Simulation summary

When hcp Cd (No. 194) is calculated with PBEsol, the average DOS within approximately ±0.2 eV of the Fermi level is 0.216 states/eV per atom and the mean carrier speed at the Fermi energy is 14.39 10⁵ m/s.

We ran PBEsol on FeMn (No. 221) and found that its net magnetization is 1.52 μB per atom.

We ran SevenNet-0 (machine-learned potential) on NbMoCN (P3m1) and found that its lowest optical phonon frequency at Γ (imaginary shown as negative) is 71.28 cm⁻¹.

When ZnCdAl4Se8 (C2) is calculated with PBEsol+D3, the effective mass of electrons is 0.20 mₑ.

When PtIr3 (0001) (No. 194) (6.7 Å film) is calculated with PBEsol, the avg. NN distance r_NN is 2.692 Å, the height difference between the highest and lowest nuclei in the film is 4.481 Å and the minimum interatomic distance is 2.685 Å.

When BaFeO3 (Pm-3m) is calculated with LDA, the lattice constant a is 3.838 Å, the density ρ is 7.082 g/cc, the avg. NN distance r_NN is 2.078 Å and the mean Ba–neighbor distance (12 nearest neighbors) is 2.714 Å. In the lab, it shows a = 3.97 Å (cubic perovskite, powder). In the lab, BaFeO3 (perovskite type) shows a density of 6.303 g/cm³ (X-ray cell volume).

When neutral boron in an interstitial position in MoN (No. 194) (32-atom cell, Mo-rich) is calculated with PBEsol, the E_form is 4.67 eV.

When phosphorus on the oxygen site (site 1 of 9) in YLa5O9 (No. 8) (1 in 18) is calculated with PBEsol, the average bond length at the dopant site (4 nearest neighbors) is 2.831 Å and the volume change per atom is 7.185 %.

We ran PBE on the (010) surface of W2MoCrN4 (Cm) (4.2 Å film) (remark: doubtful: it includes the strain energy of another functional's geometry) and found that its surface energy σ is 2.31 J/m2.

We ran PBE on KRbGeF6 (11-20) (No. 156) (5.9 Å film) and found that its VBM depth below vacuum is 7.51 eV.

We ran PBEsol on neutral antisite hafnium on the titanium sublattice in TiHfCuSb3 (No. 25) (24-atom cell, from the pure elements) and found that its E_form is -0.07 eV.

We ran PBEsol on Mg6Sb2PAs (No. 12) and found that its mean atomic volume is 25.2 Å3/atom.